{"compound": "PdSnTe4", "space_group": "P21/c", "method": "DFT (PBEsol)", "average distance between Te and its 2 nearest neighbours [Å]": 2.761}
{"compound": "Cu3CaO4", "space_group": "Cmmm, no. 65", "method": "B3LYP", "remark": "doubtful", "calculated largest Eg near the Fermi energy [eV]": 2.463, "calculated HOMO-LUMO gap [eV]": 2.463, "maximum site-projected spin moment [Bohr magnetons]": 0.614}
{"compound": "Al3Ru4Mo(100) surface", "space_group": "I4/mmm, no. 139", "system": "10.6-Å-thick slab", "method": "DFT (PBEsol)", "calculated band gap Eg [eV]": 0.00}
{"compound": "fluorite-type PtSn2", "space_group": "Fm-3m", "method": "r2SCAN meta-GGA", "average volume per atom [Å³/atom]": 22.7, "measured": "volume = 22.25 Å³/atom (diffraction)"}
{"compound": "Ni2Co7Hf3", "space_group": "C2/m, no. 12", "system": "substitutional Zn impurity at the Ni site, substituted fraction x = 1/6", "method": "r2SCAN meta-GGA", "a-axis length [Å]": 8.197, "lattice parameter b [Å]": 4.732, "unit-cell parameter c [Å]": 8.573, "⟨d⟩ from the doped site to its 6 NNs [Å]": 2.461, "relative change in volume per atom [%]": 0.642}
{"compound": "Zn2Cd3S3Te2", "space_group": "Cm, no. 8", "system": "substitutional Hg impurity at the Cd site (site 3 of 3), substituted fraction x = 1/9", "method": "HSE06 hybrid DFT", "calculated largest Eg near the Fermi energy [eV]": 0.650, "calculated HOMO-LUMO gap [eV]": 0.650}
{"compound": "FePd2Ni5", "space_group": "I4/mmm", "system": "(100) surface, 5.5 Å film", "method": "HSE12s", "calculated band gap Eg [eV]": 0.00}
{"compound": "MoTa4", "space_group": "I4/m, no. 87", "method": "BLYP", "remark": "doubtful: it includes the strain energy of another functional's geometry", "formation energy [eV atom⁻¹]": -0.06}
{"compound": "Sr2AuZn3", "space_group": "Fmmm", "system": "Cd substituting for Zn (site 2 of 2), 1 in 18", "method": "HSE06 hybrid DFT", "density of states within about 0.4 eV of the Fermi energy [states/eV per atom]": 0.531}
{"compound": "GaZnMg(11-20) surface", "space_group": "P-6m2, no. 187", "system": "10.8-Å-thick slab", "method": "DFT (PBEsol)", "remark": "doubtful", "vacuum work function [eV]": 4.23}
{"compound": "Te5S", "space_group": "P1, no. 1", "method": "DFT-LDA", "shear modulus (VRH average) [GPa]": 20.43, "isotropic Young's modulus in the Voigt–Reuss–Hill (VRH) scheme [GPa]": 51.39, "highest phonon frequency at q = 0 for the cell used in the calculation [cm-1]": 205.2, "ν (Hill average)": 0.258}
{"compound": "Mg2PdGa3", "space_group": "P63/mmc", "system": "Al substituting for Ga, 1 in 18", "method": "r2SCAN meta-GGA", "ΔE_sub [eV]": -0.15}
{"compound": "Sn5Co2Lu2La2", "space_group": "Cm, no. 8", "method": "DFT (PBEsol)", "calculated band gap Eg [eV]": 0.00}
{"compound": "Al3GaP3As", "space_group": "Pm, no. 6", "system": "neutral antisite Al on the P sublattice (next to 3 Al and 1 Ga), 32-atom supercell", "method": "r2SCAN meta-GGA", "remark": "doubtful: the moment doesn't fit the electron count, so bands are partly filled on this k-mesh", "total magnetization of the cell [Bohr magnetons]": 1.499, "maximum site-projected spin moment [Bohr magnetons]": 0.140}
{"compound": "NbTlBa2O6", "space_group": "I4/m, no. 87", "system": "substitutional In impurity at the Tl site, substituted fraction x = 1/4", "method": "HSE06 hybrid DFT", "ΔE_sub [eV]": -2.84}
{"compound": "Zn4Cd3O7", "space_group": "R3m, no. 160", "method": "DFT (PBEsol)", "calculated HOMO-LUMO gap [eV]": 0.000}
{"compound": "MgMnTeO6", "space_group": "P312", "system": "neutral O vacancy, 27-atom cell, from the pure elements", "method": "r2SCAN meta-GGA", "remark": "not the ground state", "ΔEf [eV]": 3.10}
{"compound": "Hg4CdSeS4", "space_group": "P1, no. 1", "method": "DFT (PBEsol)", "excess enthalpy over a mechanical mixture of I-4 CdHg4Se5 and I-4 CdHg4S5 [meV atom⁻¹]": 2.583}
{"compound": "InCo2Hf2", "space_group": "P4/mbm, no. 127", "method": "PET-OMat-S (machine-learned potential)", "elastic stiffness c44 [GPa]": 65.99, "ν (Hill average)": 0.316, "longitudinal wave velocity of the polycrystalline aggregate [km s⁻¹]": 4.242, "transverse wave speed cT in a polycrystalline solid [km s⁻¹]": 2.199, "Debye temperature from elastic constants [K]": 286.5}
{"compound": "Nb3Ti5C4", "space_group": "Cm, no. 8", "system": "neutral vacancy on the C sublattice (site 1 of 3), 24-atom supercell, elemental reference states", "method": "PET-OMAD-S (machine-learned potential)", "ΔEf [eV]": 2.89}
{"compound": "Ti2WSi2C5", "space_group": "R3m, no. 160", "system": "substitutional Ge impurity at the C site (site 3 of 5), substituted fraction x = 1/20", "method": "r2SCAN meta-GGA", "density of states within about 0.4 eV of the Fermi energy [states/eV per atom]": 0.293}
{"compound": "ZrHf4N4", "space_group": "I4/m, no. 87", "method": "r2SCAN meta-GGA", "a-axis length [Å]": 7.200, "unit-cell parameter c [Å]": 4.507}
{"compound": "VTe5", "system": "substitutional P impurity at the Te site (6-fold site) in a sheet, substituted fraction x = 1/30", "method": "HSE06 hybrid DFT", "remark": "doubtful", "vacuum work function [eV]": 4.52}
{"compound": "SnSiO4", "space_group": "P6_3mc, no. 186", "method": "HSE12s", "calculated band gap Eg [eV]": 5.39}
{"compound": "TaZr4Hf3N8", "space_group": "P3m1, no. 156", "method": "DFT (PBEsol)", "density of states within about 0.4 eV of the Fermi energy [states/eV per atom]": 0.273}
{"compound": "TiHfAsP", "space_group": "P-3m1, no. 164", "method": "DFT (PBEsol)", "a-axis length [Å]": 3.599, "unit-cell parameter c [Å]": 12.15, "calculated density [g/cm3]": 8.099, "average distance from each atom to its closest neighbor [Å]": 2.518, "shortest nearest-neighbor distance [Å]": 2.435}
{"compound": "ZnBeS2(110) surface", "space_group": "I-42d, no. 122", "system": "5.4-Å-thick slab", "method": "MS0", "remark": "doubtful: it includes the strain energy of another functional's geometry", "surface energy σ [J/m²]": 0.60}
{"compound": "Sn2AgRh2", "space_group": "P4/mbm, no. 127", "method": "MACE-MPA-0 (machine-learned potential)", "formation energy [eV atom⁻¹]": -0.32}
{"compound": "4H-Ag", "system": "substitutional Ca (site 2 of 2), substituted fraction x = 1/36", "method": "r2SCAN meta-GGA", "remark": "doubtful", "density of states within about 0.4 eV of the Fermi energy [states/eV per atom]": 0.254}
{"compound": "WTa4C2N3", "space_group": "Cm, no. 8", "system": "neutral vacancy on the Ta sublattice (next to 3 C and 3 N), 30-atom supercell, elemental reference states", "method": "HSE06 hybrid DFT", "remark": "doubtful: it includes the strain energy of another functional's geometry", "ΔEf [eV]": 4.91}
{"compound": "SrMg4Ge3", "space_group": "P4/mmm", "system": "neutral Ge vacancy (8-fold site), 32-atom cell", "method": "OFR2", "density of states within about 0.4 eV of the Fermi energy [states/eV per atom]": 0.247}
{"compound": "CaIn2Ir4Sn4", "space_group": "I-42m", "method": "r2SCAN meta-GGA", "formation energy [eV atom⁻¹]": -0.47}